Computed values

We ran DFT-LDA on an indium atom occupying a germanium lattice site in GeSb4Se4 in P-3m1 (1 in 4) (remark: doubtful: it includes the strain energy of another functional's geometry) and found that its energy of substitution is -0.47 eV.
When VZn2CdGa3 in C2/m is calculated with HSEsol (remark: doubtful: the cell and its end members may not have kept one structure), the alloy formation enthalpy from the R-3m parent compounds VZn3Ga3 and VCd3Ga3 is 12.88 meV/atom.
We ran SevenNet-0 (machine-learned potential) on TlYMg in P-62m and found that its mean atomic volume is 25.9 Å3/atom. Experimentally, it has a volume of 24.92 Å³/atom (diffraction).
When a tin atom occupying a silicon lattice site (site 2 of 4) in RuSi4P4 in P1 (1 in 16) is calculated with r2SCAN meta-GGA, the unit cell dimension a is 4.968 Å, the b-axis lattice constant is 5.697 Å, the length of lattice vector c is 6.207 Å, the doped-site bond distance d_avg, averaged over the 4 nearest neighbours is 2.504 Å and the change in average atomic volume is 1.798 %.
We ran r2SCAN meta-GGA on a neutral lead vacancy (site 1 of 3) in Sn3Pb3S4Se2 in P3m1 (36-atom cell) (remark: doubtful: the cells may differ in a second way, such as a distortion that only some of them made, so their differences needn't come from the stated change) and found that its calculated max. energy gap near E_F is 0.366 eV and its calculated E_LUMO − E_HOMO is 0.000 eV.
We ran r2SCAN meta-GGA on Al4CuIr3 in P4/mmm and found that its unit cell dimension a is 2.970 Å and its length of lattice vector c is 12.04 Å.
We ran HSEsol on a neutral titanium vacancy (6-fold site) in Ti3C2As in P63/mmc (48-atom cell) and found that its DOS within ~0.4 eV of E_F is 0.335 states/eV per atom.
We ran mBEEF on the (110) AuY2Mg surface in P4/mmm (12.9 Å film) (remark: doubtful: it includes the strain energy of another functional's geometry) and found that its surface formation energy is 1.04 J/m².
When Y6AsPSb4 in Cmmm is calculated with WC, the DOS within ~0.4 eV of E_F is 0.138 states/eV per atom.
When AlScCl6 in R3 is calculated with DFT-LDA, the electron effective mass is 1.94 m₀.
When Cu4Ge2SeS5 in P1 is calculated with r2SCAN meta-GGA (remark: doubtful), the orientationally averaged effective hole mass (harmonic average) is 0.419 m₀.
We ran HSE06 hybrid DFT on the (11-20) GaYN2 surface in P3m1 (5.3 Å film) and found that its valence band maximum below the vacuum level is 4.30 eV.